Calculated properties

formula & space group & system & theory & remark & result & experiment \\
\hline
paraelectric lead bismuth niobate & - & at 16 GPa & PBE+D3(BJ) & - & volume 12.2 Å³ per atom & PbBi2Nb2O9 (I4/mmm) at ambient pressure: volume = 13.78 Å³/atom (diffraction) \\
InSbPAs & Pmm2 & - & PET-OMat-S (machine-learned potential) & doubtful: it relaxed to a cell whose proportions differ from the given one's by over 8% & volume 24.7 Å³ per atom & - \\
ordered Ta$_{0.5}$Nb$_{0.5}$Sb & Imm2, no. 44 & - & GGA-PBE & - & volume 21.7 Å³ per atom & - \\
fluorite-type PtIn$_{2}$ & - & - & GGA-PBEsol & - & density of states within about 0.2 eV of the Fermi level 0.376 states/eV per atom; mean Fermi velocity 11.41 10⁵ m/s; shear modulus (Hill average) 30.96 GPa; Young's modulus (Hill average) 84.76 GPa; elastic constant C11 145.5 GPa; elastic constant C12 88.79 GPa & - \\
Al$_{6}$SbAs$_{5}$ & P3m1, no. 156 & - & DFT-LDA & doubtful & mean electronic relative permittivity 10.05 & - \\
SbPbPO$_{6}$ & P312, no. 149 & on the lattice of SbPbAsO6 & GGA-PBE & - & hole mass (harmonic mean over directions) 0.752 m_e & - \\
Sn$_{3}$SSe$_{5}$ & P3m1, no. 156 & - & PBE+D3(BJ) & - & mean electron mass 0.28 electron masses & - \\
SbGaSe$_{2}$Te & Cm, no. 8 & - & PBE+D3(BJ) & - & volume 25.4 Å³ per atom & - \\
MoHfCN & I$\bar{4}$m2, no. 119 & - & GGA-PBEsol & - & density of states within about 0.2 eV of the Fermi level 0.561 states/eV per atom & - \\
PbFe2TiO6 & R3 & - & r²SCAN & - & net moment 0.00 μB per atom & - \\
ordered Ge$_{0.5}$Si$_{0.5}$O$_{2}$ & C2, no. 5 & - & rigid-ion Morse (force field) & - & volume 17.6 Å³ per atom & - \\
Pb6S5Se & P-3m1 & - & GGA-PBEsol & - & lattice constant a 4.195 Å; lattice constant c 20.57 Å; density 7.851 g/cm³; mean distance to the nearest neighbour 2.960 Å & - \\
ordered Ga$_{0.2}$Al$_{0.8}$Sb & R3m, no. 160 & - & GGA-PBEsol & - & volume 29.0 Å³ per atom & - \\
ordered Ga$_{0.5}$Al$_{0.5}$Sb & R3m, no. 160 & +3.38% shear strain between [1-100] and [11-20] & r²SCAN & - & lowest optical phonon at the zone centre (negative if imaginary) 48.81 cm⁻¹ & - \\
Zn$_{4}$S$_{3}$O & P3m1, no. 156 & +1% biaxial strain in the (0001) plane & MACE-MPA-0 (machine-learned potential) & - & energy relative to the unstrained cell 1.551 meV/atom; mean in-plane stress, positive in tension 1.337 GPa & - \\
NiAs-type MoN & P63/mmc & +2.4% uniaxial strain along [0001] & GGA-PBEsol & - & density of states within about 0.2 eV of the Fermi level 0.486 states/eV per atom; mean Fermi velocity 6.845 10⁵ m/s; energy relative to the unstrained cell 10.92 meV/atom; uniaxial stress, positive in tension 15.18 GPa & - \\